Computed values

Ruddlesden-Popper Sr$_2$MoO$_4$ was studied in PBEsol, where its volume equals 14 Å³/atom.
Cu$_2$HgSiO$_4$ in Pmn2$_1$ (-2.25% uniaxial strain along [010]) was studied in BEEF-vdW, where its volume equals 13 Å³/atom.
Sn3SiS4Se4 in P2/m (+1.5% biaxial strain in the (100) plane) was studied in rev-vdW-DF2, where its mean electron effective mass equals 0.34 m_e.
Within HISS, Mn3Si in Pm-3n (remark: doubtful) is found to have a volume of 16 Å³/atom. As measured, Mn3Si (Fm-3m) has a volume of 11.71 Å³/atom (diffraction).
Within r2SCAN, Na$_2$Sb$_2$SeS$_3$ in R-3m (remark: doubtful) is found to have a hole mass (harmonic mean over directions) of 1.029 m_e.
Within r2SCAN, MnS in P4$_2$/mnm (at 5 GPa) is found to have a hole mass (harmonic mean over directions) of 1.369 m_e and a largest spin moment on one atom of 3.865 μB. In experiments on MnS (α, Fm-3m) at ambient pressure, the ordered moment is 5 μB (for Mn, 4.2 K).
Within PBEsol, Na$_4$Au$_2$I$_5$Cl in C2/m is found to have a formation energy of -0.9 eV/atom.
Within MACE-MPA-0 (machine-learned potential), Cd$_3$Mg$_2$SSe$_4$ in R3m (remark: without LO-TO splitting) is found to have a highest zone-center phonon frequency of 298 cm-1.
BiY$_2$FeO$_6$ in R3 was studied in r²SCANh (remark: not the ground state), where its largest spin moment on one atom equals 4.095 μB.
K$_4$Au$_2$PBi in Amm2 (+2% uniaxial strain along [100]) was studied in DD-r²SCANH, where its calculated smallest direct gap equals 1.857 eV.
Within PBEsol, Au$_8$In in I4/mmm is found to have a volume of 18 Å³/atom.
Within LDA, TiAuTl$_2$ in P4/mmm is found to have a volume of 19 Å³/atom.
MgAl$_2$SnO$_6$ in P-3m1 (at 1.5 GPa) was studied in r²SCANh, where its calculated band gap equals 1.6 eV.
ordered GaP$_{0.75}$As$_{0.25}$ in R3m was studied in GW (G0W0@r²SCAN), where its calculated smallest direct gap equals 2.224 eV.
Within r²SCAN-L, BaPtCdGa$_2$ in I-4m2 is found to have a density of states within about 0.2 eV of the Fermi level of 0.640 states/eV per atom.
CsErCdTe$_3$ in Cmcm was studied in PBEsol, where its volume equals 36 Å³/atom. Measurements on CsErCdTe3 (Cmcm) find a volume of 36.59 Å³/atom (293 K, diffraction).